CuSO4 in P-42c was studied in HSE (remark: doubtful), where its calculated band gap equals 2.44 eV.
orthorhombic Ag2GeS2Se in Cmc21 was studied in HSE12s, where its calculated band gap equals 1.65 eV.
The (110) surface plane of tetragonal lithium thallium selenide LiTlSe2 in I-42d (4.2 Å slab) was studied in GGA-PBEsol, where its calculated band gap equals 1.44 eV.
The (100) surface plane of orthorhombic Mn-Co compound MnCo in Pmma (11.6 Å slab) was studied in LDA (VWN), where its calculated band gap equals 0.00 eV.
The (001) surface of Sr3ZnIn in Cmcm (11.3 Å film) was studied in r²SCAN+D3(BJ)-ATM+SOC, where its calculated band gap equals 0.00 eV.
The (100) surface plane of orthorhombic CdHg2SeTe2 in Imm2 (11.3 Å slab) was studied in LDA, where its calculated band gap equals 0.50 eV.
A (001) film of Ba3Sr (about 14 Å thick ({110} on the underlying cubic axes)) was studied in HSE, where its calculated band gap equals 0.00 eV.
tetragonal GeP in I4mm was studied in HISS, where its calculated band gap equals 0.00 eV. Experimentally, GeP (C2/m) has a band gap of 0.9 eV.